Q: What does GGA-PBE give for Cr$_5$N$_6$Ta [P$\bar{6}$m2, no. 187]?
A: The lattice constant a is 2.746 Å, the lattice constant c is 15.85 Å, the density is 8.423 g/cm³, the mean distance to the nearest neighbour is 2.050 Å, the shortest distance from Ta to its first shell of neighbours is 2.184 Å and the longest distance from Ta to its first shell of neighbours is 2.184 Å.

Q: What does GGA-PBEsol give for CCsNS [Pnma, no. 62] (-1% (001) biaxial strain)?
A: The lattice constant a is 7.852 Å, the lattice constant b is 6.169 Å, the lattice constant c is 8.311 Å, the density is 3.151 g/cm³, the mean distance to the nearest neighbour is 1.783 Å and the shortest distance from Cs to its first shell of neighbours is 3.117 Å.
When CCsNS (Pnma) is measured, a = 7.978, b = 6.332, c = 8.332 Å (diffraction, on the paper's own axes). When unstrained CCsNS (orthorhombic, Pnma) is measured, the density is 2.98 g/cm³.

Task: estimate the GGA-PBE result for AsIn$_3$Sb$_2$ [I4/mmm, no. 139] (-4.5% (001) biaxial strain).
Answer: lattice constant a 4.066 Å, lattice constant c 19.14 Å, density 6.956 g/cm³, mean distance to the nearest neighbour 2.858 Å, shortest distance from In to its first shell of neighbours 2.796 Å and longest distance from In to its first shell of neighbours 3.421 Å

Task: estimate the GGA-PBE result for CCd$_2$Mn$_6$N [P4/mmm, no. 123].
Answer: lattice constant a 4.017 Å, lattice constant c 8.060 Å, density 7.411 g/cm³ and mean distance to the nearest neighbour 2.174 Å

Task: estimate the GGA-PBE result for Y₁₀MnCd₃ [P6₃/mmc].
Answer: lattice constant a 9.572 Å and lattice constant c 9.909 Å

Q: What does GGA-PBE give for AgAl [C2/m, no. 12] (-1% (100) biaxial strain)?
A: The lattice constant a is 9.881 Å, the lattice constant b is 2.911 Å, the lattice constant c is 4.735 Å, the density is 6.629 g/cm³, the mean distance to the nearest neighbour is 2.768 Å and the shortest distance from Ag to its first shell of neighbours is 2.768 Å.

Task: estimate the GGA-PBEsol result for O$_2$SrZn [Pnma, no. 62].
Answer: lattice constant a 5.807 Å, lattice constant b 3.326 Å, lattice constant c 11.28 Å, density 5.641 g/cm³ and mean distance to the nearest neighbour 2.108 Å
In the lab, it shows a = 5.84, b = 3.35, c = 11.37 Å (diffraction, on the paper's own axes).

Task: estimate the PBE+D3(BJ) result for W3MoTeSe7 [Pm] (+1.5% biaxial strain in the (001) plane).
Answer: lattice constant a 6.069 Å, lattice constant b 3.348 Å, lattice constant c 12.58 Å, density 8.630 g/cm³, mean distance to the nearest neighbour 2.566 Å and shortest distance from Se to its first shell of neighbours 2.508 Å

Q: What does GGA-PBEsol give for ReSb$_4$ [P$\bar{1}$, no. 2] (-0.5% (100) biaxial strain)?
A: The lattice constant a is 6.354 Å, the lattice constant b is 7.017 Å, the lattice constant c is 7.064 Å, the density is 8.647 g/cm³, the mean distance to the nearest neighbour is 2.644 Å and the shortest distance from Re to its first shell of neighbours is 2.622 Å.

Task: estimate the GGA-PBE result for CoNi3Si4 [Pm] (+3% uniaxial strain along [010]).
Answer: lattice constant a 5.121 Å, lattice constant b 3.352 Å, lattice constant c 5.652 Å, density 5.944 g/cm³, mean distance to the nearest neighbour 2.278 Å and shortest distance from Co to its first shell of neighbours 2.262 Å

Task: estimate the r²SCAN result for CdZn$_9$ [Amm2, no. 38] (at 5 GPa).
Answer: lattice constant a 4.574 Å, lattice constant b 2.693 Å, lattice constant c 23.12 Å, density 8.174 g/cm³, mean distance to the nearest neighbour 2.617 Å and shortest distance from Cd to its first shell of neighbours 2.693 Å

Task: estimate the DFT-LDA result for Cd$_5$Se$_2$Te$_3$ [R$\bar{3}$m, no. 166].
Answer: lattice constant a 4.076 Å, lattice constant c 50.91 Å, density 7.501 g/cm³ and mean distance to the nearest neighbour 2.871 Å